Simulation summary

Calculations on Zr₅Se₆Te₄ (space group P3̄m1) (ε_biax = +1% in the (0001) plane, all other strains zero) with DFT (r2SCAN) yield a DOS within ~0.4 eV of EF of 0.234 states/eV per atom.
With MS1, we obtain for Ta3WTi2C6 (space group P-3m1) a DOS within ~0.4 eV of EF of 0.312 states/eV per atom.
Calculations on Ge₅S₂Se₈ (space group C2/m) with DFT (LDA) yield a DOS within ~0.4 eV of EF of 0.321 states/eV per atom.
Calculations on PtPd₂Cu₉ (space group I4/mmm) (I4/mmm ordering, 56% unlike pairs) with N12 yield a DOS within ~0.4 eV of EF of 0.329 states/eV per atom.
With LDA+U, we obtain for KScTe₄ (space group P4/nbm) a DOS within ~0.4 eV of EF of 0.285 states/eV per atom.
Calculations on In₃Ga₅N₅As₃ (space group Pmm2) with DFT (PBEsol) yield a DOS within ~0.4 eV of EF of 0.129 states/eV per atom.
With DFT (r2SCAN), we obtain for Y2CoIn8 (space group P4/mmm) a DOS within ~0.4 eV of EF of 0.402 states/eV per atom, a Hill-averaged shear modulus GH of 34.26 GPa, an isotropic Young's modulus in the Voigt–Reuss–Hill (VRH) scheme of 88.08 GPa, an elastic modulus C11 of 122.6 GPa, an elastic modulus C12 of 40.99 GPa and an elastic modulus C13 of 43.11 GPa.
With DFT (PBEsol), we obtain for HfTa₃SiC₂ (space group Cmcm) (constrained to the HfZr₃SiC₂ lattice) a DOS within ~0.4 eV of EF of 0.459 states/eV per atom.
Calculations on Rh₃Ni₃Ag₂Al₈ (space group P4/mmm) with BEEF-vdW yield a DOS within ~0.4 eV of EF of 0.422 states/eV per atom.
With DFT (r2SCAN), we obtain for cobalt difluoride (space group Pa3̄) (all spins aligned parallel) a DOS within ~0.4 eV of EF of 0.843 states/eV per atom, a DOS spin polarization near EF of -100 % and a maximum local spin moment of 2.692 μB. Experimentally, CoF2 (P42/mnm) has an ordered moment of 2.57 μB (for Co, at a low temperature).
With DFT (r2SCAN), we obtain for MnAu₉Cu₂ (space group P4/mmm) (pressurized to 15 GPa) a DOS within ~0.4 eV of EF of 0.309 states/eV per atom, a DOS spin polarization near EF of -21.10 % and a maximum local spin moment of 4.227 μB.
With mBEEF, we obtain for Mn2Co2Al7 (space group C2/m) a DOS within ~0.4 eV of EF of 0.375 states/eV per atom, a DOS spin polarization near EF of -18.25 % and a maximum local spin moment of 2.648 μB.
Calculations on NbMoSe₄ (space group R3m) (pressurized to 4 GPa) with rev-vdW-DF2 yield a DOS within ~0.4 eV of EF of 0.386 states/eV per atom.
Calculations on YLu₂Sc₃Pd₆ (space group Immm) (uniaxial strain ∥ [001]: +1%, transverse dimensions constant) with BEEF-vdW yield a DOS within ~0.4 eV of EF of 0.701 states/eV per atom.
With r2SCAN+D3(BJ), we obtain for ZrV2SnSe8 (space group P-3m1) (no spin) a DOS within ~0.4 eV of EF of 0.561 states/eV per atom and an energy difference E − EFM (reference initialized as FM) of 341.8 meV per V atom.
With HSE06+D3(BJ), we obtain for TiNbMo₂S₈ (space group P6̄m2) (constrained to the ZrNbMo₂S₈ lattice) a DOS within ~0.4 eV of EF of 0.233 states/eV per atom.
Calculations on Mo₅Ge₃ (space group I4/mcm) (strained +2.25% in shear between [100] and [001]) with vdW-DF3-opt2 yield a DOS within ~0.4 eV of EF of 0.689 states/eV per atom.
With DFT (PBEsol), we obtain for Ga₇Ge₅ (space group Cm) a DOS within ~0.4 eV of EF of 0.435 states/eV per atom.
Calculations on W₂Re₂S₅Te₃ (space group P3m1) (-1% equibiaxial strain in (0001)) with revTPSS yield a DOS within ~0.4 eV of EF of 0.333 states/eV per atom.
Calculations on TiRh₄ZnCdAl (space group P4mm) with EV93 yield a DOS within ~0.4 eV of EF of 0.280 states/eV per atom.
Calculations on Pt₅Zn₃ (space group Pbam) (constrained to the Pt₅Al₃ lattice) with HSE03 yield a DOS within ~0.4 eV of EF of 0.409 states/eV per atom.
Calculations on MgPd₂Zn (space group Fm3̄m) with r2SCAN+SOC (remark: doubtful: the k-mesh, or the interpolation on it, may be too coarse) yield a DOS within ~0.4 eV of EF of 0.326 states/eV per atom.
With DFT (PBEsol), we obtain for TaNb₇N₄ (space group P3m1) a DOS within ~0.4 eV of EF of 0.414 states/eV per atom.
Calculations on Ti₄GeSSe₉ (space group Cm) with r2SCAN+D3(BJ) yield a DOS within ~0.4 eV of EF of 0.258 states/eV per atom.
With DFT (r2SCAN), we obtain for Mg₂Co₁₀As₃P (space group C2) (remark: doubtful: it relaxed to a cell whose proportions differ from the given one's by over 8%) a DOS within ~0.4 eV of EF of 0.687 states/eV per atom, a DOS spin polarization near EF of -44.91 % and a maximum local spin moment of 2.141 μB.
Calculations on ZrMo4Se10 (space group P-3m1) with rVV10 yield a DOS within ~0.4 eV of EF of 0.623 states/eV per atom.
Calculations on Cr₃Rh₁₃ (space group Amm2) (pressurized to 4 GPa) with DFT (r2SCAN) (remark: doubtful) yield a DOS within ~0.4 eV of EF of 1.077 states/eV per atom, a DOS spin polarization near EF of 14.21 % and a maximum local spin moment of 2.726 μB.
Calculations on Zn₆GaAl (space group Cmmm) (Cmmm-type ordering) with TASK yield a DOS within ~0.4 eV of EF of 0.255 states/eV per atom.
With DFT (LDA), we obtain for Fe₂Mo (space group P6₃/mmc) (remark: doubtful: the average over energy may be far from the value at the Fermi level itself, and can even change the other way) a DOS within ~0.4 eV of EF of 1.271 states/eV per atom.
Calculations on ZrTiCo₂ (space group P4₂/mmc) with BEEF-vdW yield a DOS within ~0.4 eV of EF of 1.038 states/eV per atom, a DOS spin polarization near EF of 21.38 % and a maximum local spin moment of 1.042 μB.
Calculations on Ba₃Bi₂C₇ (space group I4/mmm) with DFT (LDA) yield a DOS within ~0.4 eV of EF of 0.826 states/eV per atom.
With DFT (PBEsol), we obtain for Zr₂Fe₂GeSb (space group I4̄2d) a DOS within ~0.4 eV of EF of 1.273 states/eV per atom, a DOS spin polarization near EF of -50.94 % and a maximum local spin moment of 1.300 μB.